With rev-vdW-DF2, we obtain for vanadium(IV) telluride [P63mc, No. 186] (under biaxial strain of +0.75% in the (0001) plane) (remark: doubtful) a magnetic moment of 0.3 μB/atom.
Calculations on Sc3GaAlSb5 [Imm2, No. 44] with PET-MAD-S 1.6 (machine-learned potential) (remark: without LO-TO splitting) yield a highest zone-center phonon of 317 cm-1.
Calculations on SrTa4O11 [P6322, No. 182] with DFT-PBEsol yield a volume of 13 Å³/atom. Experimentally, it has a volume of 13.05 Å³/atom (295 K, diffraction).
Calculations on K2NiF4-type Ca2GeO4 [I4/mmm] with MS0 yield a formation energy of -2.7 eV/atom.